Calculated properties

crystal	space group	case	functional	result	experiment
LiNbI₂Br₄	C2/m	-	HSEsol	calculated band-gap energy 1.77 eV	-
AgTcF₇	Pc	-	r2SCAN+rVV10	V/N 14.4 Å^3/atom	-
Cu2MgTe2	P-3m1	-	DFT-HSE06	calculated band-gap energy 1.01 eV	-
CrRuBr₆	R3	-	r2SCAN+U+rVV10	magnetic energy difference ΔE = E_other − EFM (lowest-energy other order) -7 meV per magnetic atom	-
Rb2NaYCl6	Fm-3m	-	evGW0 from PBE	Eg^dir (evGW₀) 8.27 eV	-
TiVClF5	P1	-	r2SCAN+U	V/N 14.1 Å^3/atom	-
CsBiTe₄	P4/nbm	-	r2SCAN+rVV10	modulus of rigidity 10 GPa; Young's modulus (Y) 27 GPa	-
Mg(HF)₂(BF₄)₂	P2₁/c	-	r2SCAN+rVV10	V/N 10.7 Å^3/atom	-
L10 CrPt	P4/mmm	-	DFT-PBE	maximum atomic magnetic moment μ_max 2.56 μB; magnetization 0.00 T; magnitude of the spin polarisation of the Fermi-level density of states 0.0 %; magnetic energy difference ΔE = E_other − EFM (lowest-energy other order) -398 meV per magnetic atom	CrPt (CuAuI type, P4/mmm): ordered moment 2.24 μB (for Cr, 300 K, atomically ordered)
Ca₃La₃Cr₂N₇	R3	-	DFT-r2SCAN	total magnetic moment per atom 0.00 μB/atom	-
YCo4Ni	P6/mmm	-	DFT-r2SCAN	total magnetic moment per atom 1.13 μB/atom	-
CuPdGaGeSe4	I-4	-	DFT-HSE06	calculated band-gap energy 0.00 eV	-
RbNiCrF6	Imma	-	DFT-PBE	total magnetic moment per atom 0.11 μB/atom	-
M-yttrium orthotantalate	-	-	DFT-r2SCAN	modulus of rigidity 77 GPa; Young's modulus (Y) 199 GPa	YTaO4 (P2/c): Young's modulus 182 GPa (film, nanoindentation)
Ba₂CrOsO₆	P6₃mc	transition: Curie	PBE force theorem	Curie–Weiss temperature from the magnetic force theorem -757 K	-
CsLiF₂	Fd3̄m	-	DFT-HSE06	heat of formation -2.79 eV/atom	-
Ba₅Mg₂Th₂O₁₁	I4/mmm	-	DFT-r2SCAN	V/N 16.8 Å^3/atom	-
Fe₃O₂F₅	P1̄	transition: Curie	r2SCAN+U fit to orders, Monte Carlo	Curie temperature from energy mapping 479 K	-
LiCa₂CuN₂	Pmmm	-	DFT-r2SCAN	ρ_calc 3.23 g/cm^3; E_hull (compound itself excluded from the hull) 43 meV atom⁻¹; crystal binding energy relative to isolated atoms 3.92 eV/atom	-
LiFeF₄	Pbcn	-	r2SCAN+U	ρ_calc 3.73 g/cm^3; E_hull (compound itself excluded from the hull) -4 meV atom⁻¹	-
ZrNi₂Cu	Pmmn	-	DFT-r2SCAN	total magnetic moment per atom 0.00 μB/atom	-
α-manganous sulfate	-	-	r2SCAN+U	maximum atomic magnetic moment μ_max 4.25 μB; magnetization 0.00 T; magnetic energy difference ΔE = E_other − EFM (lowest-energy other order) -5 meV per magnetic atom	ordered moment 4.8 μB (for Mn, 4.2 K, neutron powder diffraction)
RbSnBr₃ (rubidium tin tribromide)	Cmcm	-	r2SCAN+rVV10	total magnetic moment per atom 0.00 μB/atom	-
chalcostibite-type copper antimony diselenide	-	-	r2SCAN+D4	ρ_calc 6.05 g/cm^3	-